Calculated properties

Formula, Space group, Case, Method, Result, measured
In2Hf2O7, C2/m, -, r2SCAN meta-GGA, electron effective mass m* 0.46 m0, -
C7H7NO2S4, P21/c, at a pressure of 1 GPa, r²SCAN+D3(BJ), volume 11.2 Å³ per atom, "C7H7NO2S4 (P21/c) at ambient pressure: volume = 11.97 Å³/atom (100 K, diffraction)"